DFT results

Calculations on tetragonal Zn4TiSc3 in No. 123 with PBEsol yield an electrical resistivity at 300 K of 49.3 micro-ohm cm.
With r²SCAN, we obtain for trigonal Al5GaPAs5 in No. 156 (ε_biax = -2.4% in the (0001) plane) a static k value of 10.3.
With AM05, we obtain for orthorhombic AlFe in No. 74 (pressurized to 2 GPa) an electronic density of states near the Fermi level (within about 0.2 eV) of 0.845 states/eV per atom, a mean Fermi speed of 2.786 10⁵ m/s, a spin polarization P close to the Fermi level of -33.17 % and a maximum local spin moment of 1.713 μ_B. In experiments on AlFe (Pm-3m) at ambient pressure, the ordered moment is 0 μB (for Fe).
Calculations on hexagonal Ti3C2V in No. 194 with SCAN+rVV10 yield an electronic density of states near the Fermi level (within about 0.4 eV) of 0.694 states/eV per atom.
Calculations on tetragonal CuPd2Ti in No. 139 (constrained to the HfPd2Cu lattice) with vdW-DF3-opt2 yield an electronic density of states near the Fermi level (within about 0.2 eV) of 0.525 states/eV per atom and a mean Fermi speed of 3.817 10⁵ m/s.
Calculations on KNdSe2 in R-3m with r²SCAN yield an atomic volume of 31.0 Å³ per atom.
Calculations on orthorhombic AuIrCa in No. 74 with vdW-DF-cx (remark: doubtful: it includes the strain energy of another functional's geometry) yield an enthalpy of formation of -0.45 eV/atom.
With optB86b-vdW, we obtain for trigonal AuGeP in No. 156 an electronic density of states near the Fermi level (within about 0.2 eV) of 0.410 states/eV per atom and a mean Fermi speed of 9.740 10⁵ m/s.
With PBEsol, we obtain for cubic double perovskite BiLuBa2O6 a static k value of 41.9.
Calculations on orthorhombic MgSrGe in No. 62 with PET-OMAD-S (machine-learned potential) yield an enthalpy of formation of -0.57 eV/atom.
With LDA, we obtain for rhombohedral Cu3NiMg2 in No. 166 an enthalpy of formation of -0.17 eV/atom.
With LDA, we obtain for trigonal Pt3SeS3Te2 in No. 156 (ε_biax = +2.4% in the (0001) plane) an electronic density of states near the Fermi level (within about 0.2 eV) of 0.411 states/eV per atom.
Calculations on tetragonal SnIn2MgAs4 in No. 121 with SCAN (remark: doubtful: it includes the strain energy of another functional's geometry) yield an enthalpy of formation of -0.35 eV/atom.
With HSE06, we obtain for orthorhombic VInO4 in No. 63 (ε_biax = -1.5% in the (100) plane) a calculated direct band gap of 4.698 eV.
With SevenNet-0+D3(BJ) (machine-learned potential), we obtain for monoclinic ordered Mg0.5Cd0.5Se0.5Te0.5 in No. 9 a Hill-averaged shear modulus GH of 11.52 GPa, a Young's modulus (Voigt–Reuss–Hill average) of 31.76 GPa, a Hill-averaged Poisson ratio of 0.379, a longitudinal sound velocity vl (polycrystalline) of 3.532 km/s, an aggregate shear-wave velocity VS of 1.560 km/s and a Debye temperature from elastic wave velocities of 168.5 K.
With r²SCAN, we obtain for cubic GaPd2Mn in No. 225 an atomic volume of 14.6 Å³ per atom.